Ca(ClO2)2 (Ccce): theory against experiment

Volume
- calculated, HSE06+D3: 15.01 Å³/atom
- calculated, r2SCAN+D3(BJ): 14.17 Å³/atom
- calculated, rVV10: 14.56 Å³/atom
- calculated, r²SCAN: 14.67 Å³/atom
- calculated, PET-MAD-S 1.6+D3(BJ) (machine-learned potential): 14.16 Å³/atom
- calculated, r2SCAN+rVV10: 14 Å³/atom
- expt.: 14.84 Å³/atom (293 K, diffraction)